Computed values

(110)-oriented alpha-PbO2-type SnO₂ surface, 7.3 Å thin film / r²SCAN / surface energy: 1.43 J m-2
Sr2TeBr2 (space group P-3m1), Se substituting for Br, 1 in 12 / HSE06+D3(BJ) / computed largest spacing between adjacent energy levels near the Fermi level: 2.526 eV / computed highest occupied to lowest unoccupied eigenvalue gap: 0.992 eV / net spin magnetisation per cell: 1 Bohr magnetons / maximum local spin moment: 0.453 Bohr magnetons
AuCuIn (space group I4/mmm), (001) surface, 13.6 Å film / r²SCAN / work function: 4.31 eV
(100)-oriented BaCaPt surface (space group P4/nmm), 11.8 Å thin film / r²SCAN / surface energy: 0.45 J m-2
(001)-oriented Mn₂VS₄ surface (space group C2/m), 10.4 Å thin film / r²SCAN / N(E) within ~0.2 eV of EF: 0.469 states/eV per atom / near-EF spin polarization: 99.80 % / maximum local spin moment: 4.167 Bohr magnetons
Y6AuSe5 (space group C2/m), (010) surface, 12.1 Å film / HSE06 (remark: doubtful: it includes the strain energy of another functional's geometry) / surface energy: 0.89 J m-2
bcc W / r²SCAN / volume: 15.9 A^3/atom; vs lab value: volume 15.85 Å³/atom (diffraction)
(100)-oriented Pt₂Pd₄In surface (space group C2/m), 8.6 Å thin film / PBEsol / work function: 4.95 eV
InSbSSe₂ (space group P3m1) / rVV10 / computed direct band gap: 0.454 eV
4H-SnS2 (space group P63mc), Li substituting for Sn, 1 in 8 / LDA (remark: doubtful: it includes the strain energy of another functional's geometry) / energy of substitution: 2.61 eV
high-pressure UO₃, U-site Ta, substitution level 1/8 / PBEsol+SOC / net spin magnetisation per cell: 0.981 Bohr magnetons / maximum local spin moment: 0.477 Bohr magnetons / magnitude of the largest atomic orbital magnetic moment: 0.011 Bohr magnetons
BaFeP (space group P4/nmm) / r²SCAN / volume: 24.8 A^3/atom
(110)-oriented La₂AsSb surface (space group P4/mmm), 12.6 Å thin film / HISS+SOC (remark: doubtful: the gap is so narrow that the bands may be crossed or inverted) / computed direct band gap: 0.035 eV
ZnCd₅O₆ (space group P31m) / CHGNet 0.3.0 (machine-learned potential) / Debye temperature ΘD from the average sound velocity: 246.0 K
D0c Pt₃Al, Al-site Pb, substitution level 1/8 / rMS-RPBEl (remark: doubtful: it includes the strain energy of another functional's geometry) / energy of substitution: 2.90 eV
Nb2Ti3C5 (space group R-3m), neutral C vacancy (site 2 of 3), 40-atom cell / r²SCAN / N(E) within ~0.4 eV of EF: 0.280 states/eV per atom